How well do first-principles methods describe ZnAs (Pbca)?

Lattice thermal conductivity at 300 K. Experiment gives 2 W/(m K) (thermal conductivity, 295 K, total conductivity measured at 2-400 K). Calculations give 3.34 W/(m K) with Boltzmann equation in PET-MAD, on a structure that the potential relaxed and DFT didn't, by the Boltzmann equation in a learned potential, 2.828 W/(m K) with DFT (PBEsol), 3.2 W/(m K) with Boltzmann equation in the hybrid HSE06, 3.395 W/(m K) with r2SCAN meta-GGA, 3.51 W/(m K) with Boltzmann equation in r2SCAN+rVV10, 3.371 W/(m K) with PET-MAD-S 1.6 (machine-learned potential), 3.3 W/(m K) with Boltzmann equation in r2SCAN, 2.86 W/(m K) with Boltzmann equation in PBEsol, 3.12 W/(m K) with Boltzmann equation in the hybrid HSE06, by the Boltzmann equation in HSE06, 5.37 W/(m K) with Slack's formula on r2SCAN's elastic constants and 2.557 W/(m K) with PET-OMat-S (machine-learned potential).

Band gap. In the lab it is 0.9 eV (diffuse reflectance). Calculations give 0.87 eV with GW (G₀W₀@r2SCAN), 0.81 eV with an optimally tuned hybrid with spin-orbit coupling, 1.03 eV with TASK, on the r2SCAN structure, 0.22 eV with vdW-DF3-opt2, 0.88 eV with DD-r2SCANH with spin-orbit coupling, 0.80 eV with PBEsol with ACBN0's U's, on the r2SCAN structure, 0.25 eV with optB86b-vdW, 0.18 eV with DFT-LDA, 0.24 eV with DFT (PBE), 0.12 eV with rVV10, 0.63 eV with PBEsol-1/2, on the r2SCAN structure, 0.90 eV with HSE06 hybrid DFT, 0.62 eV with r2SCAN meta-GGA and 1.46 eV with PBE0.

Volume. Experiment gives 19.49 Å³/atom (300 K, diffraction). Calculations give 19.02 Å³/atom with r2SCAN+D3, 23.62 Å³/atom with vdW-DF2, 20.71 Å³/atom with BEEF-vdW, 19.58 Å³/atom with r2SCAN-L, 19.68 Å³/atom with HSE06 hybrid DFT, 20.64 Å³/atom with rVV10, 19.01 Å³/atom with DFT (PBEsol), 19.43 Å³/atom with r2SCAN meta-GGA, 19.15 Å³/atom with r2SCAN+rVV10, 19.18 Å³/atom with SCAN, 18.4 Å³/atom with DFT-LDA, 20.6 Å³/atom with LAK, 19.63 Å³/atom with PBE0 and 20.08 Å³/atom with DFT (PBE).